Computed values

Calculations on Mg2Pb3S5 [R-3m] (+2% uniaxial strain along [1-100], other dimensions held) with DFT-PBEsol (remark: without LO-TO splitting) yield a top optical phonon of 310 cm⁻¹.

With rVV10, we obtain for AuGaTe$_{2}$ [P1, no. 1] (+0.5% (001) biaxial strain) (remark: without LO-TO splitting) a top optical phonon of 218 cm⁻¹.

Calculations on Ag$_{2}$In$_{2}$Se$_{3}$S [Pm, no. 6] (uniaxially strained by +1% along [010]) with PET-OMat-S (machine-learned potential) (remark: without LO-TO splitting) yield a top optical phonon of 315 cm⁻¹.

Calculations on NbCoGa$_{2}$ [P4/mmm, no. 123] (using the VCoGa$_{2}$ cell parameters) with DFT-PBEsol (remark: without LO-TO splitting) yield a top optical phonon of 301 cm⁻¹.

With BEEF-vdW, we obtain for Zr$_{4}$PdAu [P4/mmm, no. 123] (remark: without LO-TO splitting) a top optical phonon of 215 cm⁻¹.

Calculations on Ta2W2Cu [I4/mmm] with PET-OMat-S (machine-learned potential) (remark: without LO-TO splitting) yield a top optical phonon of 190 cm⁻¹.

Calculations on Al$_{4}$PSb$_{3}$ [P3m1, no. 156] with DFT-PBEsol (remark: without LO-TO splitting) yield a top optical phonon of 412 cm⁻¹.

Calculations on 2H-GaAs with DFT-PBEsol (remark: without LO-TO splitting) yield a top optical phonon of 263 cm⁻¹. Experiment gives GaAs (P63mc) a highest zone-centre phonon of 267 cm⁻¹ (nanostructure, Raman scattering at room temperature).

With DFT-PBEsol, we obtain for SrP4 [P21/c] (remark: without LO-TO splitting) a top optical phonon of 473 cm⁻¹.

Calculations on 2H-AgAlO$_{2}$ with DFT-PBEsol (remark: without LO-TO splitting) yield a top optical phonon of 782 cm⁻¹. In experiments on AgAlO2 (3-layer polytype, R-3m), the highest zone-centre phonon is 711 cm⁻¹ (powder, Raman).

Calculations on LaAuZnGa$_{2}$ [I$\bar{4}$m2, no. 119] with HSEsol (remark: without LO-TO splitting) yield a top optical phonon of 235 cm⁻¹.

With MACE-MPA-0 (machine-learned potential), we obtain for Sc$_{2}$CuAl$_{3}$ [P$\bar{6}$m2, no. 187] (remark: without LO-TO splitting) a top optical phonon of 386 cm⁻¹.